Computed values

compound; space group; theory; atomic volume [Å³/atom]; lab value
double perovskite SmNaCs₂Cl₆; -; r2SCAN+rVV10; 31.0; -
MoNaF₆; C2/m, no. 12; r2SCAN+U; 16.6; MoNaF6 (Fm-3m): volume = 17.19 Å³/atom (diffraction)
K2CaNiF6; Fm-3m; DFT-r2SCAN; 14.8; -
GdRe2; P63/mmc; DFT-r2SCAN; 18.8; -
Cr₂Ca₂Ge₂C; I4/mmm, no. 139; r2SCAN+rVV10; 17.6; -
LuCsSiS₄; C2/m, no. 12; HSEsol; 27.8; -
defect chalcopyrite Al₂ZnSe₄; -; r2SCANh; 24.1; volume = 23.58 Å³/atom (diffraction)
Na₂Ba₂C₃O₉; Amm2, no. 38; DFT-r2SCAN; 15.3; -
Ti3VSn2; P-6m2; DFT-r2SCAN; 18.1; -
RuNi₃Li₂O₈; P1̄, no. 2; r2SCAN+U; 10.1; -
TiUCsTe₅; Pmma, no. 51; r2SCAN+rVV10; 33.6; -
AgSbS₂; Fdd2, no. 43; r2SCAN+rVV10; 21.6; AgSbS2 (C2/c): volume = 23.17 Å³/atom (diffraction)
C₃H₃S₂Br; Fmm2, no. 42; r2SCAN+D4; 17.1; -
NaNO₃; Cmcm, no. 63; DFT-r2SCAN; 15.1; NaNO3 (R-3c): volume = 12.69 Å³/atom (diffraction)
beta-TeI; C2/m; r2SCAN+rVV10; 38.7; volume = 37.97 Å³/atom (diffraction)
GaFeMn₂O₆; R3, no. 146; r2SCAN+U; 10.0; -